Calculated properties

compound	space group	case	functional	remark	volume [A^3/atom]	experimental value
CsScS₂	P6₃/mmc	-1.5% uniaxial strain along [1-100]	HISS	-	25.4	-
AgGaSe₂O₈	C2/m	-1% biaxial strain in the (001) plane	r2SCAN meta-GGA	-	13.1	-
LaIn₃Cu₄O₈	R3̄m	-	PET-OMAD-S (machine-learned potential)	-	14.6	-
MgCd₂HgSe₄	P3m1	-	PET-MAD-S 1.6+D3(BJ) (machine-learned potential)	-	28.0	-
SrAl	Cmcm	-	r2SCAN meta-GGA	-	33.9	-
HgTlAlSeTe3	P1	-	HSEsol	-	31.5	-
ZrHgTe₂	R3̄m	-	r2SCAN meta-GGA	-	32.9	-
YCuSn	P4/nmm	-	PET-OMat-S (machine-learned potential)	-	22.2	-
CdI2-type nickel dioxide	-	-	MACE-MPA-0+D3(BJ) (machine-learned potential)	doubtful: it relaxed to a cell whose proportions differ from the given one's by over 8%	11.1	-
ZnPbF₆	R3̄	+3% uniaxial strain along [1-100]	PBE0+SOC	-	15.5	unstrained ZnPbF6 (R-3): volume 13.86 Å³/atom (diffraction)
Ta4WN5	P-6m2	-	r2SCAN meta-GGA	-	10.7	-
zinc telluride	P6₄22	-2.4% uniaxial strain along [1-100]	GGA-PBEsol	-	24.8	unstrained ZnTe (F-43m): volume 28.22 Å³/atom (diffraction)
Y₃RuAl₃Sn₂	P6̄2m	-	MACE-MPA-0 (machine-learned potential)	-	22.1	-
thallium(I) nitrate	R3m	-	HSE06 hybrid DFT	-	18.4	TlNO3 (Pnma): volume 15.61 Å³/atom (300 K, diffraction)
IrPt₄	I4/m	-	r2SCAN meta-GGA	-	15.1	-
Ga4Sn	C2/m	-	OFR2	-	20.5	-
InGaNAs	R3m	-1% biaxial strain in the (0001) plane	r2SCAN meta-GGA	-	18.8	-
rock-salt zirconium nitride	Fm3̄m	-	TM	-	12.0	volume 11.99 Å³/atom (diffraction)
InGa₂P₃	I4̄m2	+1.5% biaxial strain in the (001) plane	r2SCAN meta-GGA	-	22.3	-
Mg₂Pb₂SnS₅	R3m	-	r2SCAN+rVV10+SOC	-	22.3	-
Hf₃STe₅	P3m1	-	vdW-DF	-	32.5	-
Al₃PAs₂	P3m1	at 6 GPa	GGA-PBEsol	-	20.6	-
hcp Al	P63/mmc	-0.8% uniaxial strain along [0001]	DFT-LDA	-	15.9	unstrained Al (Fm-3m): volume 16.41 Å³/atom (diffraction)
TaMo₂Pt	Ama2	-	r2SCAN meta-GGA	-	16.1	-
SrCaS₆	P4̄	-	AM05	-	20.8	-
BiSO	I4/mmm	-	r2SCAN meta-GGA	-	18.9	-
KLaO2	P63/mmc	-	GGA-PBEsol	-	18.3	KLaO2 (R-3m): volume 18.49 Å³/atom (diffraction)
In3GaSbAs3	Amm2	+3.6% biaxial strain in the (100) plane	AM05	-	30.0	-
Ba₂AuAl₂	R3̄m	-	HSE12	-	35.6	-
BeZnSn₂As₄	I4̄	-	BEEF-vdW	-	24.9	-
Rb₄SnPbAs₄	I222	-	HSE06 hybrid DFT	-	37.9	-
W₂Ti₂CuAl₃	P4mm	-	HSE12s+SOC	-	15.2	-